First-principles data

Al4BP5 (I-4m2) was studied in GFN1-xTB (tight binding), where its volume equals 19.5 A^3/atom.

hexagonal Ba2CaCl6 (P-62m, #189) was studied in DFT-PBEsol, where its volume equals 25.6 A^3/atom.

tetragonal CaIn2Se4 (I422, #97) was studied in optB88-vdW, where its volume equals 28.0 A^3/atom.

rosiaite-type calcium metaantimonate ((0001) biaxial strain, ε = -4.5%) was studied in PET-OMat-S+D3(BJ) (machine-learned potential), where its volume equals 12.9 A^3/atom. In the lab, unstrained CaSb2O6 (P-31m) shows a volume of 13.27 Å³/atom (294 K, diffraction).

Within r2SCAN+SOC, tetragonal Cs2PbBr2At2 (I4/mmm, #139) (pressure: 1.5 GPa) is found to have a volume of 45.4 A^3/atom.

Within DFT-r2SCAN, orthorhombic Ca2AlSi3 (Imm2, #44) is found to have a volume of 21.1 A^3/atom.

InB3N2As2 (P3m1) was studied in DFT-r2SCAN, where its volume equals 12.4 A^3/atom.

Within DFT-PBEsol, tetragonal AgAuAl2Se4 (I-4, #82) is found to have a volume of 23.9 A^3/atom.

Within PET-MAD-S 1.6 (machine-learned potential), cubic ZrTi3Ag4In4 (P-43m, #215) is found to have a volume of 21.5 A^3/atom.

orthorhombic Au6LiAg (Cmmm, #65) (ε_[010] = -1.5%, uniaxial) was studied in MACE-MPA-0 (machine-learned potential), where its volume equals 17.6 A^3/atom.

Within DFT-HSE06, orthorhombic Ru2PtAl3 (Cmmm, #65) is found to have a volume of 13.4 A^3/atom.

tetragonal GaAl2PAs2 (I-4m2, #119) (ε_[001] = -1%, uniaxial) was studied in GFN1-xTB (tight binding), where its volume equals 22.1 A^3/atom.

Within HSE12s, orthorhombic SrAgIn (Imm2, #44) is found to have a volume of 28.3 A^3/atom.

hexagonal TaNb3C2N2 (P-6m2, #187) was studied in MS1, where its volume equals 10.8 A^3/atom.

orthorhombic ScZr4Mg (Cmmm, #65) was studied in DFT-PBEsol, where its volume equals 22.3 A^3/atom.

Within DFT-HSE06, rhombohedral La2CoNiO6 (R-3, #148) is found to have a volume of 11.3 A^3/atom.

Within r2SCAN+SOC, orthorhombic CsH2SI (Pmma, #51) is found to have a volume of 35.3 A^3/atom.

Within r2SCAN+D3(BJ), Li4CuPBrCl (Imm2) is found to have a volume of 20.3 A^3/atom.

CaRuGa2 (P4/mmm) was studied in PET-OMAD-S (machine-learned potential), where its volume equals 17.3 A^3/atom.

tetragonal PdAg8 (I4/mmm, #139) was studied in DFT (LDA), where its volume equals 15.8 A^3/atom.

trigonal ScInW2O8 (P-3m1, #164) (pressure: 8 GPa) was studied in MACE-MPA-0 (machine-learned potential), where its volume equals 16.3 A^3/atom.

tetragonal YPd3P (I4mm, #107) was studied in DFT (LDA), where its volume equals 16.4 A^3/atom.

tetragonal lead titanate (P4mm, #99) was studied in MS-B86bl (remark: doubtful: it relaxed to a cell whose proportions differ from the given one's by over 8%), where its volume equals 13.9 A^3/atom. When PbTiO3 (P4mm) is measured, the volume is 12.62 Å³/atom (298 K, diffraction).

trigonal Pb2HgSSe2 (P3m1, #156) was studied in DFT (LDA), where its volume equals 32.5 A^3/atom.